* ordered In<sub>0.5</sub>Ga<sub>0.5</sub>P<sub>0.5</sub>As<sub>0.5</sub> (I2<sub>1</sub>2<sub>1</sub>2<sub>1</sub>), -1% uniaxial strain along [010]: GGA-PBE E<sub>strain</sub> 0.472 meV/atom, uniaxial normal stress (compression negative) -0.603 GPa
* Y<sub>2</sub>HfGeO<sub>7</sub> (Cm), at 5 GPa: r²SCAN CBM effective mass 0.61 m0
* ordered Ta<sub>0.5</sub>Nb<sub>0.5</sub>N (Pmm2), at 3 GPa: GGA-PBE DOS within ~0.2 eV of E<sub>F</sub> 0.057 states/eV per atom
* FeCo2NiB2 (Fmm2), -3% biaxial strain in the (100) plane, other dimensions held: GGA-PBEsol DOS within ~0.2 eV of E<sub>F</sub> 0.936 states/eV per atom, spin polarization around the Fermi energy -46.48 %, largest local spin magnetic moment μ<sub>spin</sub> 1.593 Bohr magnetons, E<sub>strain</sub> 33.86 meV/atom, average in-plane normal stress (+ tensile, − compressive) -23.16 GPa
* GeSSe (P6<sub>3</sub>mc): PET-OMat-S+D3(BJ) (machine-learned potential) lowest ω<sub>opt</sub>(Γ) (< 0 if imaginary) 28.89 cm⁻¹
* SnZnO<sub>2</sub> (P4mm), at 0.5 GPa: r2SCAN+rVV10 DOS within ~0.4 eV of E<sub>F</sub> 0.139 states/eV per atom
* HfSnS<sub>4</sub> (P-3m1): GGA-PBE calculated min. direct gap 1.617 eV
* YIn2AlN4 (P2/m): LDA bulk elastic modulus 183 GPa
* WCu (R-3m): SevenNet-l3i5 (machine-learned potential) atomic volume 15 Å³/atom
* SrPbBr<sub>4</sub> (P4/nmm), at 4 GPa: r2SCAN+D3(BJ) dilatation ΔV/V -13.26 %
* RuCoNiGe<sub>6</sub> (P3m1): SevenNet-l3i5 (machine-learned potential) lowest ω<sub>opt</sub>(Γ) (< 0 if imaginary) 31.58 cm⁻¹
* WMo<sub>2</sub>GeSi<sub>5</sub> (Cm): r²SCAN DOS within ~0.2 eV of E<sub>F</sub> 0.075 states/eV per atom
* mullite-type Bi<sub>2</sub>Al<sub>4</sub>O<sub>9</sub>, -1.5% biaxial strain in the (001) plane: GGA-PBEsol distance from O to its farthest first-shell neighbor 2.170 angstrom, strain component in the direction normal to (001) 0.860 %
* CoPt<sub>2</sub>RuSi<sub>4</sub> (Pm), at 3 GPa: r²SCAN total magnetic moment per atom 0.0 μB/atom
* β-silicon nitride (P6<sub>3</sub>/m), +1% biaxial strain in the (0001) plane: HSE06@PBE calculated VBM–CBM gap 5.9 eV [measured: unstrained Si3N4 (amorphous): band gap 5.0 eV (approximate value)]
* ordered ScIn<sub>0.5</sub>Ga<sub>0.5</sub>S<sub>3</sub> (R3): SevenNet-l3i5 (machine-learned potential) (remark: without LO-TO splitting) highest Γ-point phonon frequency 329 cm⁻¹
* ordered Sc<sub>0.5</sub>Ga<sub>0.5</sub>N (Imma): HSE06 calculated VBM–CBM gap 1.3 eV
* Ga<sub>5</sub>AlP<sub>6</sub> (P3m1), +1% biaxial strain in the (0001) plane, other dimensions held: GLLB-SC calculated min. direct gap 2.084 eV
* ordered Ba<sub>0.5</sub>Ca<sub>0.5</sub>Sb<sub>2</sub>O<sub>6</sub> (P-31m), +0.8% biaxial strain in the (0001) plane: MACE-MPA-0+D3(BJ) (machine-learned potential) E<sub>strain</sub> 1.686 meV/atom, average in-plane normal stress (+ tensile, − compressive) 2.276 GPa
* In<sub>3</sub>Ga<sub>4</sub>P<sub>7</sub> (R3m): GFN1-xTB (tight binding) lowest ω<sub>opt</sub>(Γ) (< 0 if imaginary) 31.06 cm⁻¹
* Ti4PdPt3Sn4 (P-43m), +2.25% shear strain between [110] and [001]: HSE06 calculated min. direct gap 1.026 eV
* gallium arsenide (GaAs) (P6<sub>3</sub>/mmc): GGA-PBE atomic volume 20 Å³/atom [measured: GaAs (F-43m): volume 22.59 Å³/atom (diffraction)]
* FeGeSi (Ima2), spins alternating (100) planes: GGA-PBE total magnetic moment per atom 0.0 μB/atom
* HfZrO<sub>3</sub>Te, free-standing 2D crystal, +1% uniaxial strain along a shortest lattice vector: GGA-PBEsol E<sub>strain</sub> 0.846 meV/atom, σ<sub>2D</sub> (uniaxial, tensile positive) 1.458 N/m